Simulation summary

the study of a defect (r2SCAN, against HSE06's band edges, with one trapped carrier's self-interaction removed) predicts that fluorine in an interstitial position in CuHg$_2$AlS$_4$ (No. 82) has a ΔH$_f$ of the defect at E$_F$ = E$_{VBM}$ + E$_g$/2 in its most favorable growth limit of 1.85 eV and an interstitial formation energy at mid-gap (elemental reference) of -2.22 eV.
r2SCAN+rVV10 predicts that beta-Al2Te3 (P21/c) has a calculated smallest direct bandgap minus fundamental bandgap of an isolated layer of 0.12 eV, a monolayer ionization potential of 5.19 eV, a work function difference ΔΦ between the two faces of a free-standing layer of 0.00 eV, a calculated bandgap difference ΔE$_g$ (isolated layer minus bulk crystal) of 0.09 eV and a net magnetic moment per unit area of a freestanding monolayer of 0 μB per nm².
DFT-r2SCAN gives orthorhombic Sr$_2$SiO$_4$ a total magnetic moment per atom of 0.0 μB/atom.
DFT-r2SCAN gives silicon in an interstitial position in D03 Fe$_3$Co (No. 225) (remark: sensitive to the k-mesh, with the framework broken) a binding energy for single-Si insertion of -3.89 eV.
DFT-r2SCAN predicts that a Ga$_2$Hf$_5$N$_3$(01$\bar{1}$2) slab (No. 166) has a surface energy of 1.7 J/m2.
DFT-r2SCAN gives Ba$_7$PbTa$_{32}$O$_{88}$ (No. 149) a volume of 13 A^3/atom.
r2SCAN+rVV10 predicts that a B2 LaMg(110) slab has a WF of 3.2 eV.
HSE06 with spin-orbit coupling predicts that ordered Cd$_{0.875}$Zn$_{0.125}$Te (No. 216) has an E$_g$(HSE06) − E$_g$(HSE06+SOC) of 0.30 eV.
r2SCAN+rVV10 predicts that Sc$_5$TlGa$_2$ (No. 140) has a bulk modulus B$_0$ of 76 GPa.
DFT-r2SCAN predicts that a single lead impurity atom in Nb$_7$Ga$_{24}$Pb (No. 123) (remark: with the Pb on Ga) has an impurity solution enthalpy of 1.96 eV, an enthalpy of solution of the dopant at saturation of 1.96 eV, a change in supercell volume induced by a single dopant atom of 11.2 Å3 and a solute-vacancy binding energy of 0.66 eV.
r2SCAN+rVV10 gives K$_2$LiGaAs$_2$ (No. 72) a mass per unit volume of 3.44 g cm⁻³, an E$_{hull}$ (compound itself excluded from the hull) of 11 meV atom⁻¹ and an E$_{coh}$ of 2.82 eV atom⁻¹.
G0W0@r2SCAN gives ZrSnO$_4$ (No. 65) a quasi-particle gap from single-shot GW of 4.36 eV.
Experimentally, ZnSnO3 (R3c) has a band gap of 3.4 eV. DFT-HSE06 gives LiNbO3-type ZnSnO$_3$ (No. 161) a calculated band-gap energy of 3.2 eV.
r2SCAN+D4 gives SbAsSe$_3$ (No. 62) a volume of 26 A^3/atom.
DFT-r2SCAN gives Li$_3$MnGa$_4$ (No. 139) a shear modulus of elasticity of 34 GPa and an elastic modulus (E) of 83 GPa.
DFT-r2SCAN gives La$_5$Os$_2$O$_{12}$ (No. 12) an elongation of the equilibrium crystal shape of 1.17, a flatness of the Wulff polyhedron of 1.02, a relative area of the most exposed facet family in the Wulff construction of 43 %, a Wulff-shape surface energy Σγ_hkl A$_{hkl}$/ΣA_hkl of 0.916 J/m2, a formation energy of a 5-nanometer particle of -2.765 eV atom⁻¹ and a particle sphericity from the Wulff construction of 0.90.
G0W0@r2SCAN predicts that AlSiTe (No. 166) has a quasi-particle gap from single-shot GW of 1.79 eV.
DFT-r2SCAN gives CaBi4O9 (P2/c) a mass per unit volume of 8.22 g cm⁻³, an E$_{hull}$ (compound itself excluded from the hull) of 25 meV atom⁻¹ and an E$_{coh}$ of 4.01 eV atom⁻¹.
DFT-r2SCAN predicts that a L21 Co$_2$TaGa(110) slab has a ΔE$_{ads}$ of undissociated N$_2$ at the r²SCAN level of -1.59 eV.
r2SCAN+U ΔSCF, scaled to measurement predicts that BaGa(BO3)F2 (P63/m) has an estimated E$_{abs}$ (Ce³⁺, lowest 4f→5d) of 5.02 eV.
G0W0@HSE06 gives GeSb$_4$S$_7$ (No. 164) (start: HSE06) a lowest direct HSE06+G0W0 bandgap of 0.74 eV and a minimum direct gap minus fundamental gap (G0W0 on HSE06) of 0.00 eV.
DFT-r2SCAN predicts that Rb2In2B2P4O16(OH)2 (P-1) has a volume of 12 A^3/atom.
In the lab, Y2O2(O2) (P21/c) shows a volume of 17.16 Å³/atom (diffraction). DFT (LDA) gives Y$_2$O$_2$(O$_2$) (No. 12) (compare: mixture) a volume in the local-density approximation of 12.25 A^3/atom and a LDA formation energy of -3.356 eV atom⁻¹.
r2SCAN, from the Fermi surface gives PrNi$_2$Si$_2$ (No. 139) a mean free-carrier plasma frequency ω$_{pl}$ of 4.83 eV.
DFT-r2SCAN gives Sr3Pd2Cu3 (Cmcm) a volume of 24 A^3/atom.
DFT-r2SCAN gives In4Sn3O12 (P-1) an ε$_∞$ (r2SCAN) of 4.40.
DFT-r2SCAN gives Ba$_8$La$_{15}$TiO$_{32}$ (No. 12) a volume of 20 A^3/atom.
DFT-r2SCAN predicts that a ThCo$_2$Al$_5$(103) slab (No. 71) (spin-unpolarized) has a WF of 4.2 eV.
revTPSS predicts that YTiNi (No. 129) has an E$_f$ of -0.3 eV atom⁻¹.
DFT-r2SCAN predicts that ZrFe$_3$Ge$_2$ (No. 194) has a surface energy for the energetically favored orientation and termination of 1.27 J/m2 and a work function Φ for the most stable facet and termination of 4.91 eV.
DFT-HSE06 predicts that InOBr (No. 59) has a calculated lowest direct bandgap of 3.51 eV.
r2SCAN+rVV10 predicts that Na$_8$Si$_7$O$_{18}$ (No. 166) has a mass per unit volume of 3.04 g cm⁻³, an E$_{hull}$ (compound itself excluded from the hull) of 18 meV atom⁻¹ and an E$_{coh}$ of 5.56 eV atom⁻¹.